Computed values

compound  symmetry  case  functional  remark  result  experiment
Cd2 Ge1 O6 W1  R3  -  PET-MAD-S 1.6 (machine-learned potential)  -  elastic constant C<sub>11</sub> 149.4 GPa; elastic constant C<sub>12</sub> 183.1 GPa; elastic constant C<sub>13</sub> 80.79 GPa; elastic constant C<sub>33</sub> 153.5 GPa; elastic constant C<sub>44</sub> 31.58 GPa  -
K4CrPtF12  R-3m  +1% biaxial strain in the (0001) plane  PBE  -  a 6.047 Å; c 29.10 Å; density 3.413 g cm⁻³; mean NN distance 2.143 Å; distance from fluorine to the closest atom in its first coordination shell 1.844 Å; longest center-to-vertex distance in the F coordination polyhedron 1.963 Å  -
Zn2SnGeO6  R3  -  PBEsol  doubtful: it includes the strain energy of another functional's geometry  ΔE<sub>f</sub> -1.63 eV atom⁻¹  -
Ga1 In1 O3  Cm  -  LDA  -  harmonic mean of the directional hole effective masses 1.820 m₀  -
B1 Li1 S1 Te1  Pmm2  -  LAK  -  DOS within ~0.2 eV of E<sub>F</sub> 0.152 states/eV per atom; ⟨v<sub>F</sub>⟩ 10.33 10⁵ m/s  -
Al2 Ga1 P3  Cc  -  PBEsol  doubtful: it includes the strain energy of another functional's geometry  energy difference ΔE with respect to the Imm2 ordered configuration -0.034 meV/atom  -
Mg1 S3 Ti1  Cm  -  MACE-MPA-0 (machine-learned potential)  without LO-TO splitting  highest phonon wavenumber at q = 0 (without LO–TO splitting) 417 cm⁻¹  -
zinc metavanadate (ZnV<sub>2</sub>O<sub>6</sub>)  C2  +2.25% biaxial strain in the (001) plane  PBE0  -  computed smallest direct gap 4.922 eV  unstrained ZnV2O6 (C2/m): smallest direct gap 2.6 eV (powder, diffuse reflectance)
Hg2 S1 Se1  Pmc2<sub>1</sub>  -  PET-OMat-S (machine-learned potential)  -  energy difference ΔE with respect to the Cm ordered configuration -2.070 meV/atom  -
Au2 P3  C2/m  +1.6% uniaxial strain along [010]  PET-MAD-S 1.6 (machine-learned potential)  -  cell volume per atom 19.2 A^3/atom  unstrained Au2 P3 (C2/m): volume 18.77 Å³/atom (diffraction)
potassium hexachloroniobate(V) (KNbCl<sub>6</sub>)  F-43m  +2.4% biaxial strain in the (001) plane, other dimensions held  SevenNet-l3i5+D3(BJ) (machine-learned potential)  -  E<sub>strain</sub> 2.272 meV/atom; mean in-plane stress σ<sub>∥</sub> (positive = tensile) 0.458 GPa  -
Na1 O4 Zn1  P2/m  +0.75% uniaxial strain along [010]  LDA  -  DOS within ~0.2 eV of E<sub>F</sub> 0.719 states/eV per atom; E<sub>strain</sub> 0.234 meV/atom; σ (uniaxial, tension positive) 0.563 GPa  -
Ni  Fm-3m  -0.75% uniaxial strain along [110]  RPBE  -  cell volume per atom 11.2 A^3/atom  unstrained Ni (Fm-3m): volume 10.94 Å³/atom (293 K, diffraction)
zinc selenide (ZnSe)  -  -1.2% uniaxial strain along [110]  GLLB-SC  -  computed energy band gap 2.31 eV  unstrained ZnSe (zincblende, F-43m): band gap 2.67 eV
NbMoN2  P-3m1  -  PBEsol  -  density 8.844 g cm⁻³; mean NN distance 2.177 Å; a 2.868 Å; c 5.716 Å; avg. NN distance at the Nb site (6 neighbors) 2.207 Å  -
Cd1 S2 Zn1  P3m1  -  PBEsol  -  ΔE<sub>f</sub> -0.71 eV atom⁻¹  -